Computed values

DFT (PBEsol) gives YBiTe [P4/nmm] a density of 8.190 g/cm3, an average nearest-neighbour interatomic distance of 3.109 Å, a unit cell dimension a of 4.332 Å, a c lattice constant of 9.194 Å and a mean distance d_avg of the 9 nearest atoms from the Y site of 3.267 Å. DFT (PBEsol) predicts that NaTiSe4 [P21/c] (+3% biaxial strain in the (010) plane) has a total energy per atom referenced to zero strain of 7.045 meV per atom and a mean in-plane stress (negative in compression) of 1.548 GPa. PET-OMat-S+D3(BJ) (machine-learned potential) predicts that CsKLaBiSe4 [P2/m] has a mean atomic volume of 33.0 Å³/atom. DFT (PBEsol) gives Lu2OS2 [P21/c] (at 7.5 GPa) a direction-averaged hole mass mh (harmonic mean) of 0.640 m_e. HSE06 hybrid DFT predicts that KLaTi2O6 [C2/m] has a calculated smallest direct gap of 5.162 eV. rev-vdW-DF2 predicts that Pb5CdSe3Te3 [P3m1] (-1.5% biaxial strain in the (11-20) plane) has a calculated smallest direct gap of 0.569 eV. r²SCAN+D3(BJ) gives C2H4Bi4 [Cc] a mean atomic volume of 20.7 Å³/atom. DFT (PBEsol) predicts that D022 TaPd3 has a density of states within about 0.2 eV of the Fermi energy of 0.354 states/eV per atom, an average band velocity magnitude at EF of 5.335 10⁵ m/s, a Hill-averaged shear modulus GH of 100.2 GPa, a Hill Young's modulus EH of 263.9 GPa, an elastic stiffness coefficient c11 of 322.5 GPa and an elastic stiffness coefficient c12 of 213.7 GPa. DFT (PBEsol) predicts that PtNi7Si8 [Cm] has a density of states within about 0.4 eV of the Fermi energy of 0.282 states/eV per atom. r2SCAN meta-GGA predicts that Cu2B2S3Se [P1] has a formation energy per atom of -0.38 eV per atom. EAM (force field) gives Ni (nickel) [Pm-3n] (remark: doubtful: the cell is unstable against strain in DFT) an elastic stiffness coefficient c11 of 382.0 GPa, an elastic stiffness coefficient c12 of 69.60 GPa and an elastic stiffness coefficient c44 of -1.34 GPa. DFT (PBEsol) gives Cu4InAl [C2/m] a Debye temperature (elastic) of 339.2 K. r2SCAN meta-GGA gives In2Ga2AlSb5 [C2221] a mean atomic volume of 31.4 Å³/atom. B3LYP predicts that Sn2SeTe [Cm] (-1% uniaxial strain along [100]) has a calculated band gap of 1.28 eV. GAM predicts that PbNb2O6 (lead metaniobate) [Pmma] has a median of the energy distribution of optical transitions of 4.889 eV. DFT (PBEsol) gives MnSe [R-3m] a mean atomic volume of 18.6 Å³/atom. Experiment gives MnSe (P63mc) a volume of 24.70 Å³/atom (diffraction). HSE06 hybrid DFT predicts that PbCd2SeTe2 [P3m1] has a calculated band gap of 1.42 eV. optB88-vdW gives BaCaTaNbO6 [F-43m] (+3% uniaxial strain along [001]) a density of states within about 0.2 eV of the Fermi energy of 0.288 states/eV per atom, a total energy per atom referenced to zero strain of 10.48 meV per atom and a tension-positive uniaxial stress of 8.103 GPa. vdW-DF-cx predicts that Na2LiFeH6 [P-3m1] (spins up-up-down) has a max. atomic spin moment ms of 1.088 Bohr magnetons and an energy referenced to the calculation started from parallel spins of 2.338 meV per Fe atom. PET-OMat-S (machine-learned potential) gives Ti5Ir3 [Im-3m] a B0 of 189 GPa. HSE06 hybrid DFT gives KFeO3 [Pm-3m] (on the lattice of KOsO3) a calculated band gap of 0.00 eV. DFT (PBEsol) predicts that Ge3Si3N8 [R3] (-3% uniaxial strain along [0001]) has an average electron effective mass of 0.38 m_e. DFT (PBEsol) predicts that Ga3Al2P4As [R3m] has a formation energy per atom of -0.45 eV per atom. mBJ gives HfZrPt2AlBi [I-4] (+2% uniaxial strain along [001], other dimensions held) a calculated smallest direct gap of 0.962 eV. r2SCAN meta-GGA predicts that HgS (mercuric sulfide) [R3m] (on the lattice of CdS) has a Hill-averaged shear modulus GH of 13.02 GPa, a Hill Young's modulus EH of 36.64 GPa, an elastic stiffness coefficient c11 of 85.17 GPa, an elastic stiffness coefficient c12 of 60.11 GPa, an elastic stiffness coefficient c13 of 52.04 GPa and an elastic stiffness coefficient c33 of 94.24 GPa. DFT (PBEsol) gives Mg4ZnHgAs4 [P3m1] (-3% uniaxial strain along [0001]) an absorption edge at α = 10 μm⁻¹ of 1.357 eV, a reflectance at 589 nm of 44.74 %, a refractive index at a wavelength of 589 nm of 4.579, an extinction coefficient at 589 nm of 1.421, a refractive index at a wavelength of 193 nm of 0.873 and an extinction coefficient at 193 nm of 2.430. HSE06 hybrid DFT predicts that Hf2Cu6C [Fm-3m] has a density of states within about 0.2 eV of the Fermi energy of 0.419 states/eV per atom. HSE06+D3 predicts that C5H5NO [P41212] (at 2 GPa) has a calculated band gap of 4.30 eV. HSE06 hybrid DFT predicts that Hf4ZrSe5Te5 [P3m1] (remark: doubtful: it includes the strain energy of another functional's geometry) has a formation energy per atom of -1.27 eV per atom. rev-vdW-DF2 gives In7GaTe3Se5 [P3m1] (+3% biaxial strain in the (0001) plane) a mean atomic volume of 32.9 Å³/atom. HSE06 hybrid DFT predicts that MgMn3SeTe3 [Amm2] (on the lattice of MgZn3SeTe3) has a max. atomic spin moment ms of 4.530 Bohr magnetons. DFT-LDA predicts that HfTiFe3P2 [R3m] (remark: doubtful: it includes the strain energy of another functional's geometry) has a formation energy per atom of -0.87 eV per atom.